DFT results

Formula & Space group & Method & Mean atomic volume [Å^3/atom] & expt. \\
\hline
K2O & P42/mnm & DFT-PBEsol & 25 & K2O (Fm-3m): volume = 22.22 Å³/atom (diffraction) \\
TiWHf2O8 & No. 44 & DFT-PBEsol & 12 & - \\
RhTa & No. 10 & PET-MAD-S 1.6 (machine-learned potential) & 16 & - \\
PdIrSr4 & No. 15 & DFT-r2SCAN & 33 & - \\
Be6CdHgS8 & F-43m & DFT-r2SCAN & 17 & - \\
IrCoGeO6 & P-31m & DFT-r2SCAN & 9 & - \\
ordered Cu2SnTe2.5S0.5 & No. 1 & DFT-r2SCAN & 27 & - \\
Na3BrI2 & Immm & DFT-HSE06 & 32 & - \\
AlYLa2O6 & No. 14 & DFT-PBEsol & 13 & - \\
α-HgNa & - & PET-OMat-S (machine-learned potential) & 27 & volume = 25.26 Å³/atom (diffraction) \\
Sc4As2PSe & No. 123 & MS1 & 20 & - \\
W5Nb4 & No. 139 & DFT-r2SCAN & 17 & - \\
Hf4Zr2CoBi2 & Amm2 & MACE-MPA-0 (machine-learned potential) & 22 & - \\
Ag4Lu & No. 87 & DFT-PBEsol & 18 & volume = 18.50 Å³/atom (diffraction) \\
InLa2Ge & No. 38 & MACE-MPA-0 (machine-learned potential) & 30 & - \\
AuSr2O2Cl & No. 166 & SevenNet-l3i5 (machine-learned potential) & 23 & - \\
Ni2IrHfGe2 & No. 99 & DFT-HSE06 & 14 & - \\
Rh2RuFeLa4Ge8 & No. 8 & PET-OMat-S (machine-learned potential) & 21 & - \\
ordered Ti2Ga0.5Al0.5N & No. 187 & PET-OMAD-S (machine-learned potential) & 13 & - \\
BiSbS2I2 & No. 31 & PET-OMat-S+D3(BJ) (machine-learned potential) & 29 & - \\
MgHgZn2Te3Se & P1 & PET-MAD-S 1.6+D3(BJ) (machine-learned potential) & 29 & - \\
Hg2Ca3As4 & No. 12 & DFT-r2SCAN & 24 & - \\
CuCdBi & F-43m & MS-PBEl & 22 & - \\
Co3UScGe & No. 186 & SevenNet-0 (machine-learned potential) & 15 & - \\